HfOS3Sn in Cm (uniaxial [010] strain of +2.4%) was studied in PBE, where its me* equals 0.39 m0.

Within PBEsol, delafossite CuO2Y in R-3m (uniaxial [0001] strain of +1%) is found to have a mean atomic volume of 15.1 Å3/atom.

Measurements on TiN (Fm-3m) find a C44 of 163 GPa (cubic). Within LDA, delta-titanium nitride is found to have a C44 of 179.7 GPa.

Within HSE06@PBE, elpasolite cesium silver antimony chloride (-1.5% isotropic strain within the (001) plane) is found to have a computed energy gap of 2.02 eV.

Within PBEsol, a sheet of S8Sn3Zr (ε_biax = -2.4% in plane) is found to have a hole effective mass mh* harmonically averaged over directions of 0.322 m0, a strain-induced change in total energy of 12.99 meV/atom and an average in-plane stress (tensile positive) of -2.339 N/m.

AgBa2Sb in Fm-3m was studied in TPSS (remark: without LO-TO splitting), where its ω_max(Γ) equals 92 cm^-1.

Within SevenNet-0 (machine-learned potential), CoCuMnNi5 in Pmmm (remark: without LO-TO splitting) is found to have an ω_max(Γ) of 260 cm^-1.

PbSi4C3Ge2 in I-4m2 was studied in PBEsol, where its ΔHf equals 0.51 eV atom⁻¹.

Within LDA, HfO4Sn in Cm (remark: doubtful: it includes the strain energy of another functional's geometry) is found to have a ΔHf of -2.91 eV atom⁻¹.

scandium aluminate (ScAlO3) in R32 was studied in GW (G0W0 from PBE), where its computed minimum direct band gap equals 7.223 eV.

As measured, InN (P63mc) has a volume of 15.39 Å³/atom (diffraction). Within SevenNet-l3i5 (machine-learned potential), wurtzite InN in P63mc is found to have a mean atomic volume of 16.1 Å3/atom.

As measured, MnAu4 (I4/m) has an ordered moment of 4.15 μB (for Mn). MnAu4 in I4/m was studied in LDA (remark: doubtful: it relaxed to a cell whose proportions differ from the given one's by over 8%), where its near-Fermi-level density of states (DOS, window half-width ≈ 0.2 eV) equals 0.288 states/eV per atom, its electron spin polarization in an energy window around EF equals -3.32 % and its largest on-site spin moment equals 3.792 Bohr magnetons.

NiPtTe2 in R3m (+0.75% isotropic strain within the (0001) plane) was studied in optB88-vdW, where its mean atomic volume equals 22.2 Å3/atom.

Within PET-OMAD-S (machine-learned potential), HfO5W in Pmc2_1 is found to have a bulk modulus of 44 GPa.

InLiNa2P2 in P-4m2 was studied in PBE, where its theoretical density equals 3.032 g cm⁻³, its mean distance to the closest neighbouring atom equals 2.734 Å, its unit-cell parameter a equals 4.214 Å, its c equals 7.082 Å and its avg. NN distance at the Li site (12 neighbors) equals 2.977 Å.

Within r2SCAN, lead manganese tungstate (Pb2MnWO6) in R-3m is found to have a largest on-site spin moment of 4.500 Bohr magnetons.

L10 FePd in P4/mmm (spin polarization neglected) was studied in SCAN, where its near-Fermi-level density of states (DOS, window half-width ≈ 0.4 eV) equals 1.955 states/eV per atom.

Within EAM (force field), CoFe9Pt2 in P4/mmm (remark: without LO-TO splitting) is found to have an ω_max(Γ) of 323 cm^-1.

SrPbTiSnO6 in R3m (-1.5% uniaxial strain along [0001]) was studied in PBE, where its mean atomic volume equals 13.1 Å3/atom.

Within PBEsol, yttrium chromite (YCrO3) in Pm-3m (remark: not the ground state) is found to have a ΔHf of -2.63 eV atom⁻¹.

orthorhombic PtSi in Pnma (at 12 GPa) was studied in WC, where its near-Fermi-level density of states (DOS, window half-width ≈ 0.2 eV) equals 0.221 states/eV per atom.

Within PBE, Al3Co4Ti in Im-3m (keeping the Co4Al3Fe lattice) is found to have a near-Fermi-level density of states (DOS, window half-width ≈ 0.2 eV) of 0.578 states/eV per atom, an electron spin polarization in an energy window around EF of 19.10 % and a largest on-site spin moment of 0.107 Bohr magnetons.

In experiments on TiO2 (P42/mnm), the highest zone-centre phonon is 826 cm⁻¹ (rutile, single crystal, B2g mode). rutile TiO2 in P42/mnm was studied in Buckingham (force field) (remark: without LO-TO splitting), where its ω_max(Γ) equals 870 cm^-1.

CrTiCN in R3m (-3% biaxial strain in the (0001) plane, other dimensions held) was studied in optB88-vdW (remark: doubtful), where its total magnetic moment per atom equals 0.21 μB per atom.

SnCO4 in P21 was studied in PBE+D3, where its ΔHf equals -1.10 eV atom⁻¹.

Within r2SCAN, Hf2Si4TiZr in Pm (shear strain of +1.5% between the [010] and [001] directions) is found to have a near-Fermi-level density of states (DOS, window half-width ≈ 0.2 eV) of 0.235 states/eV per atom.

Ga2Sn2Te5 in P-3m1 was studied in rev-vdW-DF2 (remark: doubtful), where its near-Fermi-level density of states (DOS, window half-width ≈ 0.2 eV) equals 0.480 states/eV per atom.

Within PET-OMAD-S+D3(BJ) (machine-learned potential), O1-nickel dioxide in P-3m1 (+1.5% isotropic strain within the (0001) plane) is found to have a frequency of the lowest Γ-point optical mode (negative values denote imaginary frequencies) of 469.2 cm^-1.

Within PBEsol, CdLiN in P2_1/c is found to have an avg. NN distance at the Cd site (3 neighbors) of 2.233 Å.

Au3Cu3Sn2 in Amm2 (uniaxial [100] strain of +3%) was studied in PBEsol, where its longest Sn bond length in the first coordination shell equals 3.053 Å and its average lateral strain equals -1.488 %.

Within PBEsol, Ta3Zn in Pmm2 is found to have a theoretical density of 14.84 g cm⁻³, a mean distance to the closest neighbouring atom of 2.797 Å, a unit-cell parameter a of 2.797 Å, a b-axis lattice constant of 4.764 Å, a c of 5.107 Å and an avg. NN distance at the Ta site (12 neighbors) of 2.890 Å.

Within SevenNet-0 (machine-learned potential), ClCs2F in P4/mbm (keeping the Cs2FBr lattice) (remark: without LO-TO splitting) is found to have an ω_max(Γ) of 183 cm^-1.